compound; space group; system; expt.; theory; remark; result
GeAl; Cmmm; -; -; PET-OMAD-S (machine-learned potential); -; cell volume per atom 17.5 Å³/atom
nickel bromide (NiBr₂); No. 166; -; volume 24.21 Å³/atom (diffraction); DFT (LDA); -; cell volume per atom 20.3 Å³/atom
AlNiZr; No. 189; -; -; DFT-PBEsol; doubtful: it includes the strain energy of another functional's geometry; E_f -0.65 eV per atom
ReMo₂WSe₈; No. 187; -; -; PBE+D3(BJ); -; "a-axis length 3.270 Å; lattice parameter c 25.36 Å; density 8.443 g cm⁻³; mean distance to the closest neighbouring atom 2.527 Å"
Zn₂SeTe; No. 115; +1% uniaxial strain parallel to [110]; -; DFT-PBE; -; cell volume per atom 26.6 Å³/atom
WNb₂TaSi₄; No. 160; -; -; DFT-PBE; -; E_f 0.01 eV per atom
GeSi₁₁; No. 146; -; -; DFT-r2SCAN; -; "reciprocal of the direction-averaged inverse hole effective mass 0.250 mₑ; Hill-averaged shear modulus G_H 67.11 GPa; VRH Young's modulus 162.9 GPa; stiffness matrix element C11 195.6 GPa; stiffness matrix element C12 51.49 GPa"
Sn₃MnRbO₈; No. 8; -; -; DFT-r2SCAN; -; magnetic moment per atom 0.31 μ_B/atom
InGa4P5; I-4m2; -; -; GFN1-xTB (tight binding); -; lowest optical-branch frequency at the BZ center (negative for an imaginary mode) 57.23 cm⁻¹
double perovskite TiCa₂SiO₆; -; (001) biaxial strain, ε = +4.5%; unstrained TiCa2SiO6 (Fm-3m): volume 10.17 Å³/atom (diffraction); r²SCAN+D3(BJ); -; cell volume per atom 10.7 Å³/atom
β-gallium(III) selenide; No. 9; (001) biaxial strain, ε = -2.25%; Ga2Se3 (Cc): a = 6.661, b = 11.652, c = 6.649 Å (X-ray powder diffraction, on the paper's own axes); DFT-PBEsol; -; "a-axis length 6.514 Å; unit-cell parameter b 11.40 Å; lattice parameter c 6.680 Å; density 5.308 g cm⁻³; mean distance to the closest neighbouring atom 2.390 Å; minimum first-shell coordination distance d_min of Se 2.346 Å"
InAl3P4; R3m; -0.75% biaxial strain in the (10-10) plane; -; GFN1-xTB (tight binding); -; "total energy per atom referenced to zero strain 1.024 meV/atom; mean in-plane stress (negative in compression) -0.976 GPa"